First-principles data

formula & symmetry & system & theory & remark & result & measured \\
\hline
21R-SiC & - & +1% (11-20) biaxial strain & PBE+D3 & - & calculated energy gap 1.75 eV & unstrained SiC (21R, R3m): band gap = 2.86 eV (4.2 K, indirect, exciton gap (exciton binding energy not added)) \\
monoclinic GeSiO$_4$ & No. 5 & +1.5% (001) biaxial strain & HSE06@PBE & - & calculated smallest direct gap 5.749 eV & - \\
rhombohedral AgCu$_3$OS & No. 160 & - & DFT-PBE & - & hole conductivity effective mass (directional harmonic mean) 4.417 m_e; Hill-averaged shear modulus G$_H$ 8.22 GPa; Young's modulus (Voigt–Reuss–Hill average) 23.40 GPa; C$_{11}$ 59.45 GPa; C$_{12}$ 39.73 GPa & - \\
HfMoSe4 & P2/m & - & DFT (LDA) & doubtful: it includes the strain energy of another functional's geometry & heat of formation -0.84 eV per atom & - \\
hexagonal LaMn$_2$Li$_3$ & No. 191 & - & MACE-MPA-0 (machine-learned potential) & not the ground state & Hill-averaged shear modulus G$_H$ 16.57 GPa; Young's modulus (Voigt–Reuss–Hill average) 42.91 GPa; C$_{11}$ 46.72 GPa; C$_{12}$ 29.98 GPa; C$_{13}$ 18.34 GPa; C$_{33}$ 93.43 GPa & - \\
K2CuF4 & Fmmm & - & DFT-PBEsol & not the ground state; doubtful & DOS near E$_F$ (about ±0.4 eV) 0.316 states/eV per atom & - \\
monoclinic SnSi$_5$Ge$_6$ & No. 8 & uniaxial [100] strain of +1.2% & GFN1-xTB (tight binding) & - & calculated energy gap 0.24 eV & - \\
BaFe2PbO6 & P4/mmm & - & DFT-PBEsol & - & atomic volume 11.5 Å³ per atom & - \\
NbSe$_2$ & - & atomically thin sheet & DFT-PBE & - & work function φ 5.53 eV & - \\
Cu2O & Pn-3m & - & DFT-r2SCAN & - & atomic volume 12.9 Å³ per atom & volume = 12.96 Å³/atom (diffraction) \\
trigonal HgZnS$_2$ & No. 156 & - & PET-OMat-S (machine-learned potential) & - & heat of formation -0.43 eV per atom & - \\
tetragonal TaWN$_2$ & No. 123 & at the lattice parameters of TaNbN$_2$ & DFT-r2SCAN & - & DOS near E$_F$ (about ±0.2 eV) 0.528 states/eV per atom & - \\
LiBeAs & P63/mmc & on the lattice of LiBeSb & GW (G₀W₀@PBE) & - & calculated energy gap 2.03 eV & - \\
Ge$_2$Bi$_3$SbTe$_8$ & - & atomically thin sheet, biaxial strain ε$_∥$ = -3% & DFT-PBEsol & - & mean nearest-neighbor separation 2.952 Å; vertical distance between the top and bottom atoms 11.24 Å; minimum first-shell distance around Bi 2.998 Å; longest Bi bond length in the first coordination shell 3.231 Å & - \\
tetragonal GaHfTaO$_6$ & No. 102 & at a pressure of 7.5 GPa & DFT-PBE & - & calculated energy gap 2.54 eV & - \\
LuIn2AlO6 & R3 & - & DFT-r2SCAN & - & atomic volume 11.7 Å³ per atom & - \\
tetragonal TaW$_2$N$_3$ & No. 139 & - & DFT-PBEsol & - & atomic volume 10.5 Å³ per atom & - \\
tetragonal AgInMo$_2$O$_8$ & No. 82 & - & DFT-r2SCAN & doubtful: it includes the strain energy of another functional's geometry & heat of formation -1.82 eV per atom & - \\
orthorhombic B$_4$NP$_2$As & No. 38 & - & GFN1-xTB (tight binding) & without LO-TO splitting & top zone-centre optical mode 892 cm⁻¹ & - \\
rhombohedral HfGe$_4$SiN$_8$ & No. 160 & +1.6% (10-10) biaxial strain & DFT-PBEsol & - & E$_{strain}$ 6.994 meV atom⁻¹; mean biaxial stress (tension positive) 6.775 GPa & - \\
Zr2GeSiO8 & I-4 & -1.2% uniaxial strain along [001] & DFT-PBEsol & - & atomic volume 10.0 Å³ per atom & - \\
beta-KP$_2$BiSe$_6$ & - & - & PBE+D3(BJ) & doubtful: it includes the strain energy of another functional's geometry & heat of formation -0.39 eV per atom & - \\
tetragonal KGaF$_4$ & No. 119 & - & PET-MAD-S 1.6 (machine-learned potential) & - & C$_{44}$ 15.93 GPa & - \\
FeCl2 & - & sheet & DFT-PBEsol & - & DOS near E$_F$ (about ±0.2 eV) 0.840 states/eV per atom; spin polarization near the Fermi level -100 %; largest single-site spin moment (m$_{max}$) 3.538 μ_B & - \\